Calculated properties

BaBi2Al2O7 [R32], +0.75% biaxial strain in the (0001) plane | r2SCAN meta-GGA (remark: without LO-TO splitting) | highest Γ-point phonon frequency 943 cm^-1
Sn4BN3 [Pm-3m] | r2SCAN meta-GGA (remark: without LO-TO splitting) | highest Γ-point phonon frequency 525 cm^-1
AlAs4GaInV [Pm], +2.4% uniaxial strain along [100], other dimensions held | DFT (PBEsol) (remark: without LO-TO splitting) | highest Γ-point phonon frequency 333 cm^-1
MoTa3 [Immm] | EAM (force field) (remark: without LO-TO splitting) | highest Γ-point phonon frequency 199 cm^-1
BPtRh2Sc [P4/mmm], on the lattice of ScRh2NiB | PET-OMat-S (machine-learned potential) (remark: without LO-TO splitting) | highest Γ-point phonon frequency 887 cm^-1
BrHIY [P63mc] | r2SCAN+D3(BJ) (remark: without LO-TO splitting) | highest Γ-point phonon frequency 1011 cm^-1
K2Li2SeTe [P4mm], -1.2% uniaxial strain along [110] | DFT (PBEsol) (remark: without LO-TO splitting) | highest Γ-point phonon frequency 354 cm^-1
C2N2NbZr3 [Cmmm] | DFT (PBEsol) (remark: without LO-TO splitting) | highest Γ-point phonon frequency 630 cm^-1
CIrV2 [R3m], +0.5% uniaxial strain along [11-20] | r2SCAN meta-GGA (remark: without LO-TO splitting) | highest Γ-point phonon frequency 735 cm^-1
AsBi3Se6 [R3m], -1% biaxial strain in the (0001) plane | rVV10 (remark: without LO-TO splitting) | highest Γ-point phonon frequency 196 cm^-1
AuCu4 [I4/m] | r2SCAN meta-GGA (remark: without LO-TO splitting) | highest Γ-point phonon frequency 209 cm^-1
NbTi2Ru [P4/mmm] | PET-OMat-S (machine-learned potential) (remark: without LO-TO splitting) | highest Γ-point phonon frequency 291 cm^-1
AlCuIr2 [Fm-3m] | r2SCAN meta-GGA (remark: without LO-TO splitting) | highest Γ-point phonon frequency 325 cm^-1
AlCZr3 [Pm-3m], on the lattice of Ti3AlC | HSE06 hybrid DFT (remark: without LO-TO splitting) | highest Γ-point phonon frequency 841 cm^-1
AgAlS4Si [I-4], +1% biaxial strain in the (001) plane | r2SCAN+D4 (remark: without LO-TO splitting) | highest Γ-point phonon frequency 529 cm^-1
CdCl4Na2 [Cmmm] | DFT (PBEsol) (remark: without LO-TO splitting) | highest Γ-point phonon frequency 216 cm^-1
Cd2O6SbY [R3] | HISS (remark: without LO-TO splitting) | highest Γ-point phonon frequency 757 cm^-1
CoGaMn2 [F-43m], +1.2% biaxial strain in the (001) plane | r2SCAN meta-GGA (remark: without LO-TO splitting) | highest Γ-point phonon frequency 284 cm^-1
BaNiRhP2 [I-4m2] | MACE-MPA-0 (machine-learned potential) (remark: without LO-TO splitting) | highest Γ-point phonon frequency 293 cm^-1
NbMoS3Se [P3m1], -1.5% uniaxial strain along [11-20] | rVV10 (remark: without LO-TO splitting) | highest Γ-point phonon frequency 401 cm^-1
VWRhPt [Pmmm], +3% shear strain between [100] and [001] | HSE06 hybrid DFT (remark: without LO-TO splitting) | highest Γ-point phonon frequency 253 cm^-1
Ga2Zr [P6/mmm] | HSE06 hybrid DFT (remark: without LO-TO splitting) | highest Γ-point phonon frequency 301 cm^-1
stannite Cu2ZnGeSe4 [I-42m], +5.4% shear strain between [001] and [100] | BEEF-vdW (remark: without LO-TO splitting) | highest Γ-point phonon frequency 248 cm^-1
CdS [R3m], +2.25% biaxial strain in the (0001) plane | HSE06 hybrid DFT (remark: without LO-TO splitting) | highest Γ-point phonon frequency 288 cm^-1 [observed: CdS (F-43m): highest zone-centre phonon = 246 cm⁻¹ (film, 4.1 nm, 100 K, in situ resonant Raman)]
AlIn4Sb5 [I-4m2] | DFT-LDA (remark: without LO-TO splitting) | highest Γ-point phonon frequency 310 cm^-1
NaGaSe2O8 [C2/m] | HSE12s (remark: without LO-TO splitting) | highest Γ-point phonon frequency 1052 cm^-1
AlAs3Ga3P [R3m], at 6 GPa | r2SCAN meta-GGA (remark: without LO-TO splitting) | highest Γ-point phonon frequency 414 cm^-1
AsCuLa2S5 [Ima2] | r2SCAN meta-GGA (remark: without LO-TO splitting) | highest Γ-point phonon frequency 382 cm^-1
Al2As2In3P3 [Imm2], +2% biaxial strain in the (001) plane | r2SCAN meta-GGA (remark: without LO-TO splitting) | highest Γ-point phonon frequency 401 cm^-1
CsH2NaPt [R3m] | DFT (PBEsol) (remark: without LO-TO splitting) | highest Γ-point phonon frequency 2047 cm^-1
BiCs3Nb2O9 [P-3m1] | DFT (PBEsol) (remark: without LO-TO splitting) | highest Γ-point phonon frequency 714 cm^-1
gamma-TiAl [P4/mmm], +2.4% shear strain between [001] and [110] | EAM (force field) (remark: without LO-TO splitting) | highest Γ-point phonon frequency 416 cm^-1